DFT results

formula; space group; method; result; lab value
AgMg2Zn; Pmmm; r2SCAN; "partial DOS of Ag 4d states at EF per eV and Ag atom 0.024; partial DOS of Zn 3d states at EF per eV and Zn atom 0.004"; -
SrAu6Ge3; R3; r2SCAN; calculated energy band gap 0.00 eV; -
CoH6RbSr; F-43m; r2SCAN; formation energy from the elements -0.42 eV per atom; -
PdYZn; Cmcm; r2SCAN; "interband imaginary permittivity ε″ at 3 eV 6.3; interband imaginary permittivity ε″ at 5 eV 6.8"; -
PbRuCl6; C2/m; r2SCAN+rVV10; "convex hull distance ΔE_hull 71 meV per atom; cohesive energy 3.18 eV per atom; crystallographic density Dx 3.99 g cm⁻³; SOC-corrected formation energy -0.934 eV per atom"; -
MnNiO6Ti2; R3; r2SCAN+U; net spin moment 0.00 Bohr magnetons per atom; -
Ca3Ga2O12Si3; Ia-3d; r2SCAN; volume 10.8 Å³/atom; volume = 10.85 Å³/atom (diffraction)
Ag5Au2Zn12; C2/m; r2SCAN; "plasma frequency ωp 6.37 eV; √⟨v_F²⟩ 10.4 ×10⁵ m/s; product of resistivity and mean free path 13.4 ×10⁻¹⁶ Ω m²; ωp,min 5.34 eV; maximum plasma frequency 7.08 eV; best-axis ρλ 11.0 ×10⁻¹⁶ Ω m²"; -
HgRbSbSe3; P21/c; r2SCAN+rVV10; volume 30.8 Å³/atom; volume = 30.79 Å³/atom (diffraction)
PuOsB4; Pbam; r2SCAN; formation energy from the elements -0.56 eV per atom; -
C11H6ClO3P; P-1; r2SCAN+rVV10; "mean net atomic charge of C from Bader analysis 0.17 e; mean net atomic charge of H from Bader analysis 0.08 e; mean net atomic charge of P from Bader analysis 2.10 e; mean net atomic charge of O from Bader analysis -1.31 e; mean net atomic charge of Cl from Bader analysis -0.56 e"; -
As4Te3; R-3m; r2SCAN+rVV10; "average Bader volume of As 22.2 Å^3; average Bader volume of Te 30.4 Å^3"; -
K2LiNaO2; Ibam; r2SCAN; "Vzz at the K nucleus 2.19 ×10²¹ V/m²; EFG asymmetry parameter η at the K site 0.85; absolute value of eQV_zz/h at the potassium nucleus 3.19 MHz; K NQR frequency ν_NQR (highest line) 1.78 MHz; Vzz at the Na nucleus -1.56 ×10²¹ V/m²; EFG asymmetry parameter η at the Na site 0.53"; -
C11H15NO; P-1; r2SCAN + SOC; "valence-band spin splitting 0.00 meV; α (VB spin splitting) 0.00 eV Å; SOC-induced conduction-band spin splitting 0.00 meV; coefficient α of the linear-in-k spin splitting in the conduction band 0.00 eV Å"; -
LiFeP; P4/nmm; r2SCAN; net spin moment 0.00 Bohr magnetons per atom; -
Cu3O6Sr2Y; P4/mmm; r2SCAN+U; "number of 4d electrons per yttrium atom in filled states 1.2; occupied Y 4d band center relative to the valence band maximum -3.60 eV; number of 3d electrons per copper atom in filled states 9.3; occupied Cu 3d band center relative to the valence band maximum -3.27 eV; number of 2p electrons per oxygen atom in filled states 5.2; occupied O 2p band center relative to the valence band maximum -2.77 eV"; -